Computed values

## MnZr2Al (Fm-3m)
PW91 results
net spin moment: 0.00 Bohr magnetons per atom

## BaSr₂Hf₃O₉ (Cmmm)
MACE-MPA-0 (machine-learned potential) results
volume: 14.4 Å^3/atom

## SrPbHf2O6 (Pmm2)
MACE-MPA-0 (machine-learned potential) results
Voigt–Reuss–Hill shear modulus: 69.60 GPa
modulus of elasticity (Hill average): 180.6 GPa
Poisson's ratio (Voigt–Reuss–Hill average): 0.297
longitudinal sound velocity v_l (polycrystalline): 5.297 km s⁻¹
v_t (polycrystal): 2.844 km s⁻¹
Debye temperature (elastic): 388.4 K

## Hf₃Ti₄N₇ (R-3m)
SCAN results
volume: 10.3 Å^3/atom

## RbNbWO₆ (Imma)
AM05 results
remark: doubtful: it includes the strain energy of another functional's geometry
formation enthalpy: -2.47 eV/atom

## BaWSb₂ (I4/mmm)
SevenNet-l3i5 (machine-learned potential) results
volume: 30.8 Å^3/atom

## SiO2 (C2/c), -1.5% biaxial strain in the (001) plane
non-SCC DFTB (tight binding) results
volume: 13.5 Å^3/atom
measured: unstrained SiO2 (C2/c): volume = 17.22 Å³/atom (diffraction)

## LaMn₂Si₂ (I4/mmm), uniaxial [110] strain of +4.5%, laterally clamped
DFT (PBE) results
net spin moment: 0.75 Bohr magnetons per atom
measured: unstrained LaMn2Si2 (ThCr2Si2 type, I4/mmm): saturation moment per atom = 0.616 μB (powder, 4.2 K, at 20 kOe, Faraday method)

## Na₂PtSi₂ (P-3m1)
WC results
volume: 28.8 Å^3/atom

## iron (Im-3m), initial space group Fmmm, No. 69
WC results
near-Fermi-level density of states (DOS, window half-width ≈ 0.2 eV): 0.943 states/eV per atom
average v_F: 4.360 10⁵ m/s
spin polarization P close to the Fermi level: 38.99 %
largest atomic spin magnetic moment: 2.052 μB
measured: ordered moment = 2.2 μB (for Fe, neutron scattering)

## Y3LuO6 (R3)
DFT (PBE) results
m_e*: 0.47 m₀

## Pb₂SeTe (P4/mmm), uniaxial [110] strain of +0.75%
DFT (PBE) results
frequency of the lowest Γ-point optical mode (negative values denote imaginary frequencies): -49.38 cm-1

## ZrReS₄ (P-6m2), (0001) plane strained biaxially by -0.5%
r2SCAN+SOC results
near-Fermi-level density of states (DOS, window half-width ≈ 0.2 eV): 0.554 states/eV per atom

## Ba₃MgSi₈ (Cmmm)
SevenNet-l3i5 (machine-learned potential) results
remark: without LO-TO splitting
highest optical phonon frequency at Γ: 372 cm-1

## Ge₃Si₁₁ (Imm2)
SevenNet-l3i5 (machine-learned potential) results
volume: 21.1 Å^3/atom

## Ru₃IrCo₃ (P3m1), uniaxial [0001] strain of -2%
DFT (PBE) results
volume: 12.7 Å^3/atom

## Sn₂Ge₅Si (P3m1)
rev-vdW-DF2 results
theoretical band gap: 0.00 eV

## SrCuVF₆ (P-31c)
r2SCAN meta-GGA results
largest atomic spin magnetic moment: 2.010 μB

## K₂Sr₃La₂O₇ (Immm), uniaxial [100] strain of +2.4%
SCAN results
theoretical smallest direct gap: 2.748 eV

## WMo (Cmmm)
DFT-LDA results
near-Fermi-level density of states (DOS, window half-width ≈ 0.2 eV): 0.553 states/eV per atom
average v_F: 7.908 10⁵ m/s

## Zn₃CdTe₄ (P-43m)
PET-MAD-S 1.6 (machine-learned potential) results
volume: 30.1 Å^3/atom

## CoCu₂Al (P4/mmm), using the RuCu₂Al cell parameters
DFT-LDA results
near-Fermi-level density of states (DOS, window half-width ≈ 0.2 eV): 0.969 states/eV per atom
average v_F: 2.500 10⁵ m/s
spin polarization P close to the Fermi level: -57.91 %
largest atomic spin magnetic moment: 1.284 μB

## C₃Si₅ (P3m1)
GFN1-xTB (tight binding) results
remark: doubtful: it relaxed to a cell whose proportions differ from the given one's by over 8%
volume: 13.5 Å^3/atom

## tin nitride (P31c)
PET-OMAD-S (machine-learned potential) results
volume: 16.9 Å^3/atom